Computed values

Formula & Symmetry & System & Functional & Remark & Result & experiment \\
\hline
Bi-I & - & - & PET-OMAD-S (machine-learned potential) & - & relative energy E$_{rel}$ (reference: Pm$\bar{3}$m structure) -17.05 meV per atom & - \\
Fe2S3 & R-3c & +0.8% biaxial strain in the (0001) plane & CHGNet 0.3.0 (machine-learned potential) & - & E(ε) − E(0) 0.745 meV per atom; mean in-plane normal stress in the tension-positive convention 0.996 GPa & - \\
MoO$_{3}$ & - & atomically thin sheet, -1.5% biaxial strain in its plane & GGA-PBE & - & E$_{vac}$ − E$_{VBM}$ 8.4 eV & - \\
Fe$_{2}$Ga & Cmmm, #65 & - & GGA-PBEsol & - & ΔH$_{f}$ 0.0 eV/atom & - \\
O3-NaScO2 & R-3m & +3% biaxial strain in the (0001) plane & GGA-PBEsol & - & volume per atom 12 Å3/atom & unstrained NaScO2 (R-3m): volume = 11.77 Å³/atom (diffraction) \\
Al2PAs & R3m & - & GGA-PBEsol & - & aggregate shear-wave velocity V$_{S}$ 3.720 km/s; Debye temperature from elastic constants 442.6 K & - \\
Ag$_{3}$Pb$_{3}$AuSb & Pmm2, #25 & - & GGA-PBE & - & near-Fermi-level density of states (DOS, window half-width ≈ 0.2 eV) 0.349 states/eV per atom & - \\
ScBi$_{2}$AlO$_{6}$ & R3, #146 & - & GGA-PBE & doubtful & hole conductivity effective mass (directional harmonic mean) 2.054 mₑ & - \\